Calculated properties

Calculations on TlBiS2 (R-3m) with r2SCAN meta-GGA yield a density of 7.26 g/cc, an E_compound − E_competing phases of -19 meV per atom and a cohesive energy (E_coh) of 3.06 eV atom⁻¹.

With r2SCAN meta-GGA, we obtain for orthorhombic BeSi2 (Cmcm) a density of 2.19 g/cc, a cohesive energy (E_coh) of 4.03 eV atom⁻¹ and a N(EF) of 0.342 per eV per atom.

Calculations on orthorhombic ScMgPt (Cmcm) with r2SCAN meta-GGA yield a V/N of 18.6 A^3/atom.

Calculations on Cu3WO6 (Pa-3) (gap: HSE06, wavelength: 193, period: 100, width: 30, height: 150) with r2SCAN+U with the gap of HSE06, with independent particles yield a refractive index n of the film at 193 nm of 2.39 and a 193 nm k value of the film of 0.98.

Calculations on orthorhombic HfOS (Pnma) (wavelength: 355, thickness: 2000, diameter: 80, bias: 5, gap: HSE06, bands: semilocal) with AMSET (on r2SCAN's bands) yield a photodiode electron mobility μn of 26.3 cm² V⁻¹ s⁻¹ and a photodiode hole mobility μh of 42.9 cm² V⁻¹ s⁻¹.

With HSE06 hybrid DFT, we obtain for trigonal CuBe2AlO4 (P-3m1) a theoretical VBM–CBM gap of 3.69 eV.

Calculations on cubic Cu3TiTe4 (P-43m) with r2SCAN+rVV10 yield a V/N of 25.0 A^3/atom.

Calculations on tetragonal LiFeAs (P4/nmm) with r2SCAN meta-GGA yield a bulk modulus of 51 GPa. In the lab, it shows a bulk modulus of 57.3 GPa (powder, X-ray diffraction in a helium-loaded diamond anvil cell).

Calculations on Y2Cu2O5 (Pnma) with Boltzmann equation in r2SCAN+U (remark: without scattering by spins) yield a ratio of maximum to minimum directional lattice thermal conductivity at 300 K from the Boltzmann transport equation with r2SCAN+U of 1.03, a minimum over directions of the lattice thermal conductivity κl at 300 K from Boltzmann transport using r2SCAN with a Hubbard U correction of 6.42 W/m-K and an isotropically averaged lattice contribution to the thermal conductivity at 300 K (DFT+U, r2SCAN functional) of 6.52 W/m-K.

With HSE06 hybrid DFT, we obtain for monoclinic CsCuPTe2Se (P21/c) a theoretical min. direct gap of 1.89 eV and a bandgap calculated with spin–orbit coupling (SOC) of 1.57 eV.

With r2SCAN meta-GGA, we obtain for trigonal InAl2F9 (P321) a bulk modulus of 27 GPa.

With r2SCAN meta-GGA, we obtain for hexagonal ordered Hf0.75Ti0.25 (P-6m2) (remark: the magnetic order is undecided) a net magnetic moment μ of 0.05 μB per atom.